Computed values

[PBEsol] Al8Mn4Sc [I4/mmm, tetragonal]: computed E_g = 0.00 eV
[PET-OMat-S (machine-learned potential)] PtMn3N [P-4m2, tetragonal] (remark: doubtful): formation energy from the elements = -0.40 eV atom⁻¹
[PBEsol] Ni3PtGe2Si2 [Pm, monoclinic]: DOS within ~0.2 eV of E_F = 0.309 states/eV per atom
[PET-OMat-S (machine-learned potential)] AlRu2Ga [Fm-3m, cubic]: cell volume per atom = 13.7 Å³ per atom
[PBE] InSc2N3 [Immm, orthorhombic], -2% uniaxial strain along [010]: strain energy per atom = 3.998 meV atom⁻¹, uniaxial stress (+ tensile, − compressive) = -5.353 GPa
[PBEsol] YTlBr4 [Cmmm], +0.75% uniaxial strain along [001]: a = 10.18 angstrom, cell length b = 10.44 angstrom, c = 4.256 angstrom, ρ = 4.501 g/cc, average nearest-neighbor distance = 2.833 angstrom, distance from bromine to the closest atom in its first coordination shell = 2.718 angstrom
[rev-vdW-DF2] SbBP2 [P3m1, trigonal], at 3 GPa: computed E_g = 0.00 eV
[LDA] Zn5S3Se2 [Cm, monoclinic], +3% uniaxial strain along [001]: computed smallest valence-to-conduction band gap at the same k-point = 1.257 eV
[r²SCAN+D3(BJ)] AsNbS4 [Cm]: ρ = 3.920 g/cc, average nearest-neighbor distance = 2.359 angstrom, a = 12.29 angstrom, cell length b = 3.419 angstrom, c = 6.065 angstrom, angle between the a and c axes of the conventional cell = 100.2 °
[HSE06@PBE] AlInHgTe4 [I-4, tetragonal]: computed smallest valence-to-conduction band gap at the same k-point = 1.667 eV
[PBE] BaTiO3 (BTO) [Amm2, orthorhombic]: cell volume per atom = 13.3 Å³ per atom; vs measured: volume = 12.87 Å³/atom (diffraction)
[SevenNet-0 (machine-learned potential)] NaAuHg [P-6m2]: Hill shear modulus = 11.77 GPa, E_VRH = 30.94 GPa, C11 = 75.16 GPa, C12 = 43.84 GPa, C13 = 16.89 GPa, C33 = 19.76 GPa
[PBE] Al3SbAs2 [P3m1], -1.5% biaxial strain in the (0001) plane: a = 4.109 angstrom, c = 10.31 angstrom, ρ = 3.885 g/cc, average nearest-neighbor distance = 2.506 angstrom, distance from arsenic to the closest atom in its first coordination shell = 2.480 angstrom, longest As–X distance (X = first-shell neighbor) = 2.504 angstrom
[PBE] BAl2N3 [Immm, orthorhombic]: ρ = 3.928 g/cc, average nearest-neighbor distance = 1.874 angstrom, a = 2.722 angstrom, cell length b = 4.037 angstrom, c = 8.217 angstrom, mean bond length between the B site and its 6 nearest neighbours = 1.899 angstrom
[PBE] η-AuSn4 [Ccce], +1.6% biaxial strain in the (010) plane: longest Sn–X distance (X = first-shell neighbor) = 3.099 angstrom, ε_⊥ (normal to the (010) plane) = -1.933 %
[RPBE] ScGa3In2N6 [P3m1, trigonal], on the lattice of In2Ga3AlN6: computed smallest valence-to-conduction band gap at the same k-point = 0.996 eV
[SCAN] rock-salt scandium mononitride [Fm-3m, cubic], -1.5% biaxial strain in the (001) plane: computed E_g = 0.22 eV; vs measured: unstrained ScN (Fm-3m): band gap = 0.9 eV
[LDA] B2NAs [P3m1, trigonal], on the lattice of B2NP: DOS within ~0.2 eV of E_F = 0.077 states/eV per atom
[SevenNet-0+D3(BJ) (machine-learned potential)] ZnHg2Se3 [C2, monoclinic]: compression modulus = 32 GPa
[PW91] GeSe [P63/mmc]: density of states at the Fermi level = 0.136 states/eV per atom
[revPBE] Ga2InP3 [R3, rhombohedral], at 3 GPa: directionally averaged hole effective mass (harmonic mean) = 0.218 m_e
[LDA] YAlS3 [R-3c]: computed smallest valence-to-conduction band gap at the same k-point = 1.266 eV
[revPBE] Ta5CN4 [R-3m, rhombohedral], at 4.5 GPa: DOS within ~0.2 eV of E_F = 0.370 states/eV per atom
[PBEsol] Al2CuMg [Cmcm, orthorhombic], +0.75% shear strain between [100] and [010]: DOS within ~0.2 eV of E_F = 0.275 states/eV per atom
[LDA] Ti4VCN4 [R3m], -0.75% biaxial strain in the (0001) plane: cell volume per atom = 9.0 Å³ per atom
[SCAN] Zn2Ge2AsP3 [C2, monoclinic]: computed smallest valence-to-conduction band gap at the same k-point = 1.427 eV
[PBEsol] InLi2Sb [P4/mmm, tetragonal], +2.4% biaxial strain in the (001) plane (remark: doubtful: the k-mesh, or the interpolation on it, may be too coarse): strain energy per atom = 5.564 meV atom⁻¹, avg. in-plane stress (+ = tension) = 1.819 GPa
[MS2] Al2WTi [Pmmm, orthorhombic], +6.75% shear strain between [001] and [010]: DOS within ~0.2 eV of E_F = 0.495 states/eV per atom, average Fermi velocity = 4.183 10⁵ m/s
[PBE] Ba2HfVO6 [P4/mmm]: formation energy from the elements = -3.02 eV atom⁻¹
[SevenNet-0 (machine-learned potential)] Zn3Cu [P63/mmc, hexagonal]: formation energy from the elements = -0.08 eV atom⁻¹; vs measured: Zn3Cu (phase not stated): formation enthalpy = -33.5 kJ/mol, or -0.0867 eV/atom (298 K)
[SevenNet-l3i5 (machine-learned potential)] ReNbB [Fmmm, orthorhombic]: lowest ω_opt(Γ) (< 0 if imaginary) = 94.54 cm-1
[rVV10] Ga2NI [P3m1, trigonal]: cell volume per atom = 22.5 Å³ per atom